First-principles data

rock-salt CaS was studied in BEEF-vdW, where its lattice constant a equals 5.741 Å. In experiments on it, a = 5.67 Å (rocksalt, 298 K).
Within DFT-HSE06, δ-CsPbI3 in Pnma is found to have a lattice constant a of 10.790 Å, a length of lattice vector b of 4.856 Å and a lattice parameter c of 18.111 Å. In experiments on it, a = 10.434, b = 4.79, c = 17.761 Å (293 K, diffraction, on the paper's own axes).